Computed values

- Bi2Si3O9 (P63/m, hexagonal): B3PW91 calculated minimum direct band gap 5.373 eV
- NaCa3Ta4N8 (R-3m): v2-sregTM D(E) averaged from about 0.4 eV below to about 0.4 eV above EF 0.298 states/eV per atom
- Cu2Cs3Cl3IBr (I-4m2, tetragonal): DFT-r2SCAN effective mass of electrons 0.45 mₑ
- silver lanthanum double tungstate (LaAgW2O8) (I-4, tetragonal), +0.5% uniaxial deformation along [110]: DFT-HSE06 calculated energy band gap 4.8 eV
- V4Ru4Zn3Cu (I4mm): DFT (LDA) D(E) averaged from about 0.4 eV below to about 0.4 eV above EF 0.633 states/eV per atom
- Au3Ag5 (P2/m, monoclinic): HSE03 D(E) averaged from about 0.2 eV below to about 0.2 eV above EF 0.221 states/eV per atom
- Ag2TeBr6 (R-3, rhombohedral): MACE-MPA-0+D3(BJ) (machine-learned potential) wavenumber of the lowest-lying optical phonon at the Brillouin zone centre (negative if imaginary) 23.83 cm^-1
- ZnCdMg2O4 (Pm, monoclinic), -0.8% uniaxial deformation along [100]: DFT-PBEsol ΔE vs. the undeformed cell 0.311 meV/atom, σ_uniaxial (tensile > 0) -0.761 GPa
- scandium orthotantalate (ScTaO4) (P21, monoclinic): CHGNet 0.3.0 (machine-learned potential) atomic volume 11 Å³ per atom
- SnPb3S4 (Cmmm, orthorhombic): PET-OMat-S (machine-learned potential) atomic volume 27 Å³ per atom
- Cu5Pt4Co3 (P3m1, trigonal): DFT-PBEsol wavenumber of the lowest-lying optical phonon at the Brillouin zone centre (negative if imaginary) 22.07 cm^-1
- CaAs (P63/mmc, hexagonal), B4-type starting model: DFT (LDA) D(E) averaged from about 0.2 eV below to about 0.2 eV above EF 1.434 states/eV per atom, Fermi velocity averaged over the Fermi surface 2.198 10⁵ m/s, energy per atom referenced to the P-62m structure 548.2 meV/atom
- Ir2SrO6 (P-31m, trigonal), +2.25% uniaxial deformation along [0001]: MACE-MPA-0 (machine-learned potential) atomic volume 15 Å³ per atom
- ZnTe (F-43m), +2.25% shear strain between [110] and [001]: GLLB-SC calculated energy band gap 1.8 eV; vs measured: unstrained ZnTe (F-43m): band gap = 2.39 eV (2 K)
- Nb2HfSi2C5 (R3m, rhombohedral), -4.5% equibiaxial strain in (0001), other strain components zero: OFR2 D(E) averaged from about 0.2 eV below to about 0.2 eV above EF 0.396 states/eV per atom
- Zn2Cr4CN (P-3m1, trigonal): DFT-PBEsol (remark: without LO-TO splitting) top zone-centre optical mode 727 cm^-1